DFT results

| compound | symmetry | case | measured | functional | remark | result |
|---|---|---|---|---|---|---|
| C6H7NO3 | No. 11 | 6 GPa | - | r2SCAN+D3(BJ) | - | a 5.430 Å; b 5.495 Å; unit cell dimension c 8.379 Å; density ρ 1.880 g/cm^3; ⟨dNN⟩ 1.167 Å; minimum first-shell distance around O 1.213 Å |
| VAu2 | Cmcm | -1.5% biaxial strain in the (001) plane | VAu2 (Cmcm): a = 8.482, b = 4.81, c = 4.684 Å (diffraction, on the paper's own axes) | GGA-PBEsol | - | a 8.291 Å; b 4.707 Å; unit cell dimension c 4.819 Å; density ρ 15.71 g/cm^3; ⟨dNN⟩ 2.706 Å; minimum first-shell distance around V 2.706 Å |
| SiF4 | No. 15 | -1% isotropic strain within the (001) plane | unstrained SiF4 (phase not stated): density = 2.133 g/cm³ (90 K) | HSE06+D3 | - | a 8.912 Å; b 4.380 Å; unit cell dimension c 8.556 Å; density ρ 2.325 g/cm^3; ⟨dNN⟩ 1.564 Å; minimum first-shell distance around F 1.564 Å |
| Ti4ZnRh | No. 129 | under uniaxial strain of -0.75% in the [110] direction | - | r²SCAN | - | a 3.039 Å; unit cell dimension c 20.34 Å; density ρ 6.363 g/cm^3; ⟨dNN⟩ 2.703 Å; minimum first-shell distance around Ti 2.668 Å; maximum first-shell Ti–neighbour separation r_max 3.524 Å |
| 4H-SnS2 | - | - | a = 3.645 Å (4H); SnS2 (P-3m1): density = 4.5 g/cm³ (288 to 298 K) | r2SCAN+D3(BJ) | - | a 3.659 Å; unit cell dimension c 11.90 Å; density ρ 4.401 g/cm^3; ⟨dNN⟩ 2.569 Å; minimum first-shell distance around Sn 2.568 Å; maximum first-shell Sn–neighbour separation r_max 2.569 Å |
| Bi3S4 | C2/m | - | - | r2SCAN+rVV10 | - | a 7.525 Å; b 3.971 Å; unit cell dimension c 12.34 Å; density ρ 6.884 g/cm^3; ⟨dNN⟩ 2.773 Å; lattice angle β of the conventional cell 98.83 degrees |
| Co3Ni | No. 194 | 8 GPa | - | GGA-PBEsol | - | a 4.855 Å; unit cell dimension c 3.928 Å; density ρ 9.756 g/cm^3; ⟨dNN⟩ 2.410 Å |
| Mo15Sn2Se19 | R-3c | - | - | r²SCAN | - | a 9.759 Å; unit cell dimension c 58.58 Å; density ρ 6.551 g/cm^3; ⟨dNN⟩ 2.574 Å; minimum first-shell distance around Se 2.535 Å; maximum first-shell Se–neighbour separation r_max 2.763 Å |
| ordered Hf0.75Ti0.25Fe2 | No. 160 | -1.5% isotropic strain within the (10-10) plane | - | GGA-PBEsol | doubtful | a 4.855 Å; unit cell dimension c 23.30 Å; density ρ 10.94 g/cm^3; ⟨dNN⟩ 2.506 Å; minimum first-shell distance around Hf 2.741 Å; maximum first-shell Hf–neighbour separation r_max 2.985 Å |
| CoPt6In | No. 123 | -1% isotropic strain within the (001) plane | - | GGA-PBEsol | not the ground state | a 3.869 Å; unit cell dimension c 7.971 Å; density ρ 18.71 g/cm^3; ⟨dNN⟩ 2.709 Å; minimum first-shell distance around Pt 2.700 Å; maximum first-shell Pt–neighbour separation r_max 2.857 Å |
| MoRuIrO6 | No. 156 | - | - | GGA-PBEsol | - | a 3.463 Å; unit cell dimension c 8.268 Å; density ρ 9.383 g/cm^3; ⟨dNN⟩ 2.067 Å; minimum first-shell distance around Mo 2.089 Å; maximum first-shell Mo–neighbour separation r_max 2.136 Å |
| Zn2GaAl | C2/m | -2.4% biaxial strain in the (001) plane | - | r²SCAN | - | a 8.883 Å; b 2.747 Å; unit cell dimension c 5.025 Å; density ρ 6.295 g/cm^3; ⟨dNN⟩ 2.685 Å; minimum first-shell distance around Al 2.677 Å |
| MgC2 | P42/mnm | +0.75% biaxial strain in the (110) plane | unstrained MgC2 (P42/mnm): density = 2.073 g/cm³ (X-ray); unstrained MgC2 (tetragonal, P42/mnm): a = 3.92, c = 5.02 Å | HSE | - | a 3.936 Å; unit cell dimension c 4.979 Å; density ρ 2.080 g/cm^3; ⟨dNN⟩ 1.550 Å; minimum first-shell distance around C 1.244 Å; maximum first-shell C–neighbour separation r_max 1.246 Å |
| ScNiNO | No. 47 | - | - | GGA-PBEsol | - | a 3.086 Å; b 3.088 Å; unit cell dimension c 4.185 Å; density ρ 5.566 g/cm^3; ⟨dNN⟩ 2.092 Å |
| BaAgZn6 | P4/mmm | - | - | r²SCAN | - | a 4.527 Å; unit cell dimension c 8.018 Å; density ρ 6.441 g/cm^3; ⟨dNN⟩ 2.720 Å |
| Ba2AuAg3Sn4 | No. 115 | - | - | r²SCAN | - | a 4.833 Å; unit cell dimension c 11.43 Å; density ρ 7.896 g/cm^3; ⟨dNN⟩ 2.976 Å |
| ordered InSb0.2As0.8 | No. 139 | 0.5 GPa | - | r²SCAN | - | a 4.073 Å; unit cell dimension c 28.81 Å; density ρ 6.918 g/cm^3; ⟨dNN⟩ 2.820 Å; minimum first-shell distance around Sb 2.880 Å; maximum first-shell Sb–neighbour separation r_max 3.027 Å |
| Co5Cu3 | No. 166 | +1.5% isotropic strain within the (0001) plane | - | GGA-PBEsol | - | a 5.018 Å; unit cell dimension c 12.07 Å; density ρ 9.185 g/cm^3; ⟨dNN⟩ 2.479 Å; minimum first-shell distance around Co 2.479 Å; maximum first-shell Co–neighbour separation r_max 2.509 Å |
| Zr2PdAuGa2 | No. 164 | P-3m1 ordered phase, 25% dissimilar pairs | - | GGA-PBEsol | - | a 4.454 Å; unit cell dimension c 12.03 Å; density ρ 10.05 g/cm^3; ⟨dNN⟩ 2.688 Å |
| Mo2O2ICl7 | P1 | - | - | r2SCAN+rVV10 | - | a 6.287 Å; b 6.495 Å; unit cell dimension c 7.936 Å; density ρ 3.433 g/cm^3; ⟨dNN⟩ 2.130 Å; minimum first-shell distance around Cl 2.290 Å |
| CaNiSn | No. 129 | under uniaxial strain of +2% in the [001] direction | - | r²SCAN | - | a 4.431 Å; unit cell dimension c 6.940 Å; density ρ 5.302 g/cm^3; ⟨dNN⟩ 2.749 Å; minimum first-shell distance around Ca 3.087 Å; maximum first-shell Ca–neighbour separation r_max 3.472 Å |
| baddeleyite TiO2 | - | under uniaxial strain of +1% in the [010] direction | unstrained TiO2 (akaogiite, P21/c): density = 4.72 g/cm³ | HSE | - | a 4.783 Å; b 4.901 Å; unit cell dimension c 5.009 Å; density ρ 4.587 g/cm^3; ⟨dNN⟩ 1.906 Å; minimum first-shell distance around O 1.868 Å |
| C8H4Cl2N2 | No. 15 | - | a = 3.828, b = 18.905, c = 10.887 Å (120 K, X-ray diffraction, on the paper's own axes) | r2SCAN+D3(BJ) | - | a 3.803 Å; b 18.83 Å; unit cell dimension c 10.73 Å; density ρ 1.728 g/cm^3; ⟨dNN⟩ 1.251 Å; lattice angle β of the conventional cell 95.28 degrees |
| Mg2Co3Ga | No. 166 | - | - | r²SCAN | - | a 4.896 Å; unit cell dimension c 12.07 Å; density ρ 5.867 g/cm^3; ⟨dNN⟩ 2.583 Å |